When AlAsGa2Sb2 [I-4m2, no. 119] (-1% [110] uniaxial strain) is calculated with hybrid DFT (HSE06), the calculated Eg is 0.00 eV.
We ran SevenNet-l3i5 (machine-learned potential) on zinc-blende BeSe [F-43m] (+1.2% biaxial strain in the (111) plane) (remark: without LO-TO splitting) and found that its highest phonon wavenumber at q = 0 (without LO–TO splitting) is 469 cm⁻¹. In the lab, BeSe (F-43m) shows a highest zone-centre phonon of 501 cm⁻¹ (film, Raman scattering).
When CoPS [P213] is calculated with DFT (PBEsol), the volume per atom is 12.7 Å³/atom.
When MoN4Ti3 [P-6m2, no. 187] is calculated with PET-OMAD-S (machine-learned potential), the ΔHf is -1.50 eV atom⁻¹.
When CoFeNi2 [P4/mmm, no. 123] (+1% biaxial strain parallel to (001)) is calculated with DFT (LDA), the magnetic moment per atom is 1.31 μ_B/atom.
When C15 TaV2 [Fd-3m] is calculated with r2SCAN+D3(BJ)-ATM, the volume per atom is 14.8 Å³/atom. In experiments on it, the volume is 15.29 Å³/atom (diffraction).
We ran GAM on Ti2SnSSe5 [P3m1] (on the lattice of Hf2SnSSe5) (remark: doubtful: the gap is so narrow that the bands may be crossed or inverted) and found that its calculated Eg is 0.11 eV.
When GaO4Ta [F-43m, no. 216] is calculated with DFT (PBEsol), the static dielectric constant κ is 3.9.